Computed values

When zinc-blende GaN (space group F-43m, #216) is calculated with r2SCAN meta-GGA, the formation energy from the elements is -0.6 eV per atom. Experiment gives GaN (P63mc) a formation enthalpy of -100 kJ/mol.
We ran PBE+D3 on orthorhombic BaO₄S (space group Pnma, #62) and found that its polycrystalline shear modulus G is 17.5 GPa, its Young's modulus of a randomly oriented polycrystal is 47.5 GPa, its Poisson's ratio (polycrystalline average) is 0.357, its elastic modulus C11 is 91.0 GPa, its elastic modulus C12 is 48.2 GPa and its elastic modulus C13 is 34.7 GPa. In the lab, BaO4S (Pnma) shows a shear modulus of 22.8 GPa (barite, isotropic polycrystal average), a Young's modulus of 57.8 GPa (barite, polycrystal, natural massive barite) and a Poisson's ratio of 0.31 (barite, isotropic polycrystalline average).
We ran B3LYP on stibiocolumbite (NbO₄Sb) (remark: of the electrons alone, at long wavelengths) and found that its index of refraction (n) is 2.21 and its Δn is 0.0648. Experiment gives it a refractive index of 2.44 (stibiocolumbite, at 589 nm, middle principal value).
When Ba3P3O10Cl (space group Pca21) is calculated with AM05, the cell parameter a is 14.313 angstrom, the unit cell dimension b is 5.597 angstrom and the unit-cell parameter c is 14.256 angstrom. When Ba3P3O10Cl (Pca21) is measured, a = 14.277, b = 5.597, c = 14.159 Å (293 K, diffraction, on the paper's own axes).
We ran HSE06 hybrid DFT on A15 V3Ge (space group Pm-3n) and found that its cell parameter a is 4.748 angstrom. In experiments on it, a = 4.76 Å (beta-W type (A15)).
When monoclinic BrFeO₅Te₂ (space group P2₁/c, #14) is calculated with r2SCAN+rVV10, corrected for spin-orbit coupling, the formation energy from the elements is -1.2 eV per atom.
When C15 LaRh₂ (space group Fd-3m, #227) is calculated with AM05, the cell parameter a is 7.569 angstrom. Measurements on LaRh2 (Fd-3m) find a = 7.647 Å (diffraction).
We ran r2SCAN with independent particles and r2SCAN's gap on rock-salt AgBr (space group Fm-3m) (on the r2SCAN structure) and found that its high-frequency dielectric constant is 5.36. As measured, it has an electronic permittivity of 4.6 (table mostly at 300 K).